Within PET-OMAD-S (machine-learned potential), Y2InGaO6 (R3) (at 16 GPa) is found to have a mean atomic volume of 12 Å3/atom.
Rb2CrF6 (Fm-3m) (+3% biaxial strain in the (001) plane) was studied in revTPSS, where its mean atomic volume equals 18 Å3/atom. Experiment gives unstrained Rb2CrF6 (Fm-3m) a volume of 17.20 Å³/atom (diffraction).
Mn2Cu3Ni3 (P4mm) was studied in PET-OMat-S (machine-learned potential), where its mean atomic volume equals 12 Å3/atom.
SnPbGeSi (Pmm2) was studied in PET-OMAD-S (machine-learned potential), where its mean atomic volume equals 29 Å3/atom.
Fe2CoNi (P4/mmm) (-0.75% uniaxial strain along [100]) was studied in PBEsol, where its mean atomic volume equals 11 Å3/atom.
ordered PdGe0.5Si0.5 (P21/m) (+2.4% biaxial strain parallel to (001)) was studied in PET-OMat-S (machine-learned potential), where its mean atomic volume equals 16 Å3/atom.
Li8GeO6 (P63cm) (+1.5% uniaxial strain along [1-100]) was studied in rigid-ion Morse (force field), where its mean atomic volume equals 10 Å3/atom. Measurements on unstrained Li8GeO6 (P63cm) find a volume of 9.37 Å³/atom (diffraction).
Within PBE+U, BaAgCoF6 (Cc) is found to have a mean atomic volume of 17 Å3/atom.
LiAgCuTe2 (C2/m) was studied in PET-OMat-S (machine-learned potential), where its mean atomic volume equals 27 Å3/atom.
hcp Cd (pressurized to 6 GPa) was studied in PBEsol+D3(BJ), where its mean atomic volume equals 19 Å3/atom. Measurements on Cd (P63/mmc) at ambient pressure find a volume of 21.59 Å³/atom (diffraction).
Li4MgZnSiGeO8 (Pm) (at 1.5 GPa) was studied in rigid-ion Morse (force field), where its mean atomic volume equals 10 Å3/atom.
HfV5CN5 (P3m1) was studied in r²SCAN, where its mean atomic volume equals 9 Å3/atom.
NbLi (Pm-3m) was studied in PBEsol, where its mean atomic volume equals 15 Å3/atom.
CaMgB8 (Pmn21) (-1% biaxial strain parallel to (001)) was studied in PBE, where its mean atomic volume equals 9 Å3/atom.
NdTiO2S (P4/mmm) was studied in PBE, where its mean atomic volume equals 15 Å3/atom.
ordered Mg0.5Zn0.5TiO3 (R3) (+1% biaxial strain parallel to (0001)) was studied in PET-MAD-S 1.6 (machine-learned potential), where its mean atomic volume equals 10 Å3/atom.